- InSb2S4F, freestanding sheet: r²SCAN electron affinity (EA) 4.1 eV
- Hf2TiMoN2 [Amm2]: HISS N(E) within ~0.2 eV of E_F 0.306 states/eV per atom
- Ni6SiS2 [I4mm], (100) surface, 5.2 Å film: r²SCAN+rVV10 N(E) within ~0.2 eV of E_F 0.823 states/eV per atom
- FeCo10Ni [Pmm2]: r²SCAN N(E) within ~0.4 eV of E_F 0.778 states/eV per atom, spin polarisation near the Fermi level -69.64 %, maximum local spin moment 2.768 Bohr magnetons
- Ru2Co3 (001) [Immm], 12.6 Å slab: r²SCAN magnetization M 1.6 μ_B/atom
- MoWIr4Al2 [P4/mmm]: r²SCAN a 4.022 angstrom, lattice parameter c 7.003 angstrom, calculated density 16.16 g/cm^3, ⟨d_NN⟩ 2.626 angstrom, average nearest-neighbor distance around W (CN = 12) 2.782 angstrom
- MoPd2 [R-3m]: MACE-MPA-0 (machine-learned potential) volume per atom 15 A^3/atom
- HfZrVS6 [R3], neutral Hf vacancy, 36-atom cell: r²SCAN+D3(BJ) M_tot per cell 0.000 Bohr magnetons, maximum local spin moment 0.000 Bohr magnetons
- In7P2As2Sb3 [P1], substitutional Se impurity at the Sb site (site 1 of 3), substituted fraction x = 1/6: GGA-PBEsol calculated E_LUMO − E_HOMO 0.000 eV
- LiSr3Ru2O9 [P-3], neutral missing Sr atom (site 1 of 2), 45-atom supercell: HSE N(E) within ~0.4 eV of E_F 0.384 states/eV per atom
- ZnCdGePbAs4 [C2]: r²SCAN calculated band-gap energy 0.0 eV
- MgPt5Ga [P4/mmm]: N12 N(E) within ~0.4 eV of E_F 0.760 states/eV per atom
- Ga8Te4SeS3 [Pm]: r²SCAN+D4 calculated widest gap in the density of states around E_F 0.980 eV, calculated E_LUMO − E_HOMO 0.980 eV
- MgSc3In2, slab model of the (110) surface, ~8 Å thick, outermost In replaced by Ga: r²SCAN N(E) within ~0.2 eV of E_F 1.128 states/eV per atom
- Bi2SSe2 [Pnma], (100) surface, 11.5 Å film: HSEsol ionization potential (IP) 5.8 eV
- BaIn [Cmcm], (001) surface, 11.0 Å film: DFT-LDA N(E) within ~0.2 eV of E_F 0.989 states/eV per atom
- W3Mo [C2/m], neutral missing Mo atom, 32-atom supercell: r²SCAN mean outward displacement of first-shell atoms from the defect site -0.012 angstrom, largest host-atom relaxation distance 0.036 angstrom
- Hf3Ir5B2 [P4/mbm], substitutional Pd impurity at the Ir site (12-fold site), 10% Pd doping: LAK N(E) within ~0.4 eV of E_F 0.316 states/eV per atom
- Li3TaO4 [C2/m], (010) surface, 4.6 Å film: HSE electron affinity (EA) 4.3 eV
- SnGe2N4 [I-42d]: AM05 calculated widest gap in the density of states around E_F 1.173 eV, calculated E_LUMO − E_HOMO 1.173 eV
- KLiCu2Br4 [I222]: HSE calculated widest gap in the density of states around E_F 3.372 eV, calculated E_LUMO − E_HOMO 3.372 eV
- zircon-type thulium vanadate: PET-OMat-S (machine-learned potential) volume per atom 13 A^3/atom [measured: volume = 12.66 Å³/atom (diffraction)]
- Na2ScO6I (11-20) [R-3], 5.5 Å slab: HSE electron affinity (EA) 3.4 eV
- Ag3NO3Se [R3c], Ge substituting for O, 1 in 12: r²SCAN substitution energy E_sub 1.6 eV